Calculated properties

When LaAuO3 (C2/m) is calculated with r²SCAN with the gap of HSE06, with independent particles, the max. principal optical refractive index extrapolated to zero photon energy is 2.30 and the single-oscillator energy E0 is 7.5 eV.
We ran hybrid DFT (HSE06) on ilmenite-type ZnGeO3 (R-3) and found that its computed band gap is 4.37 eV.
Experimentally, AgInSe2 (chalcopyrite, I-42d) has a thermal conductivity of 3 W/(m K) (300 K). We ran DFT (r2SCAN) on CuAu-ordered AgInSe2 (P-4m2) and found that its lattice thermal conductivity along the a axis at 300 K from the Boltzmann transport equation with r2SCAN is 1.32 W/m-K, its lattice thermal conductivity along the b axis at 300 K (BTE, r2SCAN) is 1.32 W/m-K, its r2SCAN BTE lattice thermal conductivity along c at 300 K is 0.88 W/m-K, its phonon mean free path at which the normalized cumulative κL reaches 0.5 (BTE with r2SCAN, T = 300 K) is 8.0 nm, its r2SCAN-BTE orientationally averaged lattice thermal conductivity at 300 K in the isotopically pure limit is 1.18 W/m-K and its four-phonon contribution to the total scattering rate of heat-carrying phonons at 300 K (BTE, r2SCAN) is 41.2 %.
We ran DFT (r2SCAN) on the (110) surface of Ca2PbGe2 (P4/mbm) and found that its WF is 3.50 eV.
We ran DFT (r2SCAN) on AuGe2 (Pnnm) and found that its V/N is 19.9 Å^3/atom.
We ran hybrid DFT (HSE06) on CdBr (R-3m) and found that its computed min. direct gap is 2.93 eV, its computed electronic band gap Eg with SOC included is 2.35 eV, its ρ_calc is 4.58 g/cm^3 and its decomposition energy ΔEd (compound minus competing phases) is 43 meV atom⁻¹.
We ran DFT (r2SCAN) on Y4Mg3Sn (Im-3m) and found that its E_f is -0.32 eV atom⁻¹.
We ran hybrid DFT (HSE06) on HfGeO4 (I41/a) (temperature: 300) and found that its BTE-calculated κ_latt in the direction of easiest heat flow at 300 K (DFT-HSE06) is 13.75 W/m-K, its mean phonon thermal conductivity κph at 300 K for isotopically pure material (Boltzmann transport, HSE06) is 12.48 W/m-K, its fractional four-phonon scattering rate Γ4/Γ_tot of heat-carrying phonons at 300 K from the HSE06 Boltzmann transport equation (BTE) is 2.1 %, its phonon mean free path at 50% cumulative lattice thermal conductivity at 300 K (BTE, HSE06) is 55.3 nm, its a-axis lattice thermal conductivity at 300 K (BTE, HSE06) is 13.75 W/m-K and its BTE-calculated LTC along the b axis at 300 K using HSE06 is 13.75 W/m-K.
Experiment gives Ba2SiO4 (Pnma) a refractive index of 1.83 (at 589 nm, greatest principal value, immersion). When orthorhombic Ba2SiO4 is calculated with r²SCANh, of the electrons alone, at long wavelengths, the linear birefringence is 0.028 and the index of refraction (n) is 1.802.
We ran r²SCAN+rVV10 on YSCl (Pmmn) and found that its modulus of rigidity (G) is 18 GPa and its modulus of elasticity in tension is 45 GPa.
We ran HISS on AgMgGaTe3 (C2221) and found that its band gap calculated with HISS is 2.06 eV and its computed difference between the lowest direct and fundamental band gaps (E_dir − Eg) in HISS is 0.00 eV.
We ran r²SCAN+rVV10 on a (111)-oriented Rb2N2Cl surface (C2/m) and found that its WF is 1.49 eV.
When Ca3Al2Sb4 (Pnnm) is calculated with DFT (r2SCAN), the E_f is -0.85 eV atom⁻¹.
We ran DFT (r2SCAN) on Sc3AlB4 (P-6m2) and found that its modulus of rigidity (G) is 113 GPa and its modulus of elasticity in tension is 266 GPa.
We ran r²SCAN+rVV10 on RbK2Ag3As2 (R-3m) and found that its E_f is -0.43 eV atom⁻¹.
When BaCaGe (Pnma) is calculated with hybrid DFT (HSE06), the V/N is 33.7 Å^3/atom.
When a (100)-oriented filled skutterudite CaOs4Sb12 surface is calculated with DFT (r2SCAN), the E_surf is 0.85 J/m^2.
When NiPdF6 (R-3) (wavelength: 589) is calculated with hybrid DFT (HSE06), the n(589 nm, HSE06) is 1.95 and the optical birefringence at a wavelength of 589 nm based on the HSE06 electronic structure is 0.043.
When Pd3Se8 (R-3) is calculated with DFT (r2SCAN), the V/N is 21.5 Å^3/atom.
When a (010)-oriented Hf2ZrAlN surface (Cmcm) is calculated with DFT (r2SCAN), the E_surf is 2.29 J/m^2.
When HgZnSeS (R3m) is calculated with strained cells' levels (r²SCAN, without spin-orbit coupling), the conduction-band deformation potential is 5.3 eV.
When a (10-10)-oriented BaGaIO6 surface (P312) is calculated with DFT (r2SCAN) (remark: may be polar), the E_surf is 1.01 J/m^2.
We ran DFT (r2SCAN) on the (105) surface of Y2BC2 (I4/mmm) and found that its E_surf is 1.71 J/m^2.
We ran HSE06+D3 on CdGaAsS (Pca21) and found that its E_f is -0.56 eV atom⁻¹.